formula & space group & system & measured & method & remark & result \\
\hline
Ra$_2$BaLaPd$_4$ & Pmm2, No. 25 & - & - & r2SCAN & - & formation enthalpy -0.6 eV/atom \\
Ba$_4$Mn$_3$Ga(P$_2$O$_7$)$_4$ & P1, No. 1 & - & - & r²SCAN+U & - & B$_0$ 58 GPa \\
cubic Y$_2$O$_3$ & - & - & band gap = 5.7 eV, density = 5.01 g/cm³ (theoretical density) & HSE06 & - & calculated smallest direct band-gap energy E$_g$,dir 5.72 eV; density 5.05 g/cc \\
Sr$_7$HgTa$_{32}$O$_{88}$ & C2, No. 5 & - & - & r2SCAN & - & formation enthalpy -3.2 eV/atom \\
(100)-oriented Na$_3$Ba$_2$Th$_3$F$_{18}$ surface & Im-3m, No. 229 & - & - & r2SCAN & may be polar & surface energy σ 0.6 J/m^2 \\
InRhO$_3$ & Pnma, No. 62 & - & - & HSE06 & - & calculated smallest direct band-gap energy E$_g$,dir 2.18 eV; calculated band gap with SOC 2.17 eV \\
RbMgBO3 & P21/c & - & - & HSE06 & - & calculated smallest direct band-gap energy E$_g$,dir 5.86 eV \\
(101)-oriented Na surface & P4$_2$/mnm, No. 136 & - & Na (Im-3m): mean surface energy = 0.234 J/m² (estimated from the liquid's surface energy at the melting point) & r2SCAN & - & surface energy σ 0.2 J/m^2 \\
Sr$_3$P$_2$O & P4/mbm, No. 127 & - & - & r²SCAN+rVV10 & - & calculated band gap E$_g$ 0.7 eV \\
Cu$_2$Ti$_5$O$_{12}$ & P2$_1$/c, No. 14 & - & - & r²SCAN+U+rVV10 & - & formation enthalpy -2.7 eV/atom \\
Pt2FeAl & I4/mmm & - & - & r2SCAN & - & volume 14 Å³ per atom \\
Zr$_4$TiC$_5$ & C2/m, No. 12 & - & - & r2SCAN & - & B$_0$ 232 GPa \\
HfMo$_6$S$_{14}$Br$_6$Cl$_6$ & R-3m, No. 166 & - & - & HSE06 & - & calculated smallest direct band-gap energy E$_g$,dir 2.89 eV \\
Cu$_3$TaSeS$_3$ & R3m, No. 160 & - & - & r2SCAN & - & net magnetization 0.0 μ_B/atom \\
Na$_2$Ti$_5$B$_{12}$ & R-3m, No. 166 & - & - & r²SCAN+rVV10 & - & volume 10 Å³ per atom \\
NaGe$_2$SiP$_3$ & Pmc2$_1$, No. 26 & - & - & HSE06 & - & calculated band gap E$_g$ 2.1 eV \\
CsMgTaO$_4$ & I-4, No. 82 & substitutional Al impurity at the Mg site & - & r²SCAN, against HSE06's band edges & - & donor CTL below the CB minimum 0.96 eV; depth of the deepest CTL from the closest band edge 0.96 eV \\
Ti3TaO2 & Cmcm & - & - & r2SCAN & - & net magnetization 0.0 μ_B/atom \\
Ca3TeO6 & R-3 & - & - & r2SCAN & - & formation enthalpy -2.6 eV/atom \\
Mg$_2$FeRu(P$_2$O$_7$)$_2$ & P-1, No. 2 & - & - & r²SCAN+rVV10 & - & density 3.79 g/cc; decomposition energy (negative if stable) 91 meV atom⁻¹; cohesive energy per atom 5.47 eV/atom \\
Al$_2$GeTe & I-42d, No. 122 & neutral Al vacancy, μ_Al at the Al-rich limit & - & r²SCAN+rVV10 & - & E$_{form}$ 2.4 eV \\
Rh$_6$InAl$_4$Sn & P4/mmm, No. 123 & - & - & r2SCAN & - & formation enthalpy -0.9 eV/atom \\
PbSn$_3$Te$_4$ & Pm-3m, No. 221 & - & - & r²SCAN+rVV10 & - & density 6.83 g/cc; decomposition energy (negative if stable) 6 meV atom⁻¹; cohesive energy per atom 3.24 eV/atom \\
Bi$_2$SeS$_3$ & Cmc2$_1$, No. 36 & - & - & vdW-DF-cx & - & calculated smallest direct band-gap energy E$_g$,dir 0.98 eV \\
Mg$_5$Zn$_7$O$_{12}$ & Pm, No. 6 & - & - & r²SCAN+rVV10 & - & volume 12 Å³ per atom \\
delafossite CuInO$_2$ & - & - & - & r2SCAN & - & B$_0$ 140 GPa \\
Ca$_3$InTe$_4$ & Pm-3m, No. 221 & - & - & r2SCAN & - & B$_0$ 41 GPa \\
CaTa$_3$Ru$_4$ & Im-3m, No. 229 & - & - & r2SCAN & - & shear modulus 97 GPa; Young's modulus E 256 GPa \\
B2 TiCo & - & NM calculation & - & r2SCAN & - & volume 13 Å³ per atom \\
Zr$_5$Al$_4$ & P6$_3$/mcm, No. 193 & - & - & r2SCAN & - & net magnetization 0.0 μ_B/atom \\
BaCa$_4$Si$_2$N$_6$ & C2/c, No. 15 & - & - & r2SCAN & - & density 3.69 g/cc; decomposition energy (negative if stable) 37 meV atom⁻¹; cohesive energy per atom 5.00 eV/atom \\
Mg$_4$Ni$_3$O$_8$ & Cmmm, No. 65 & - & - & HSE06 & - & volume 10 Å³ per atom \\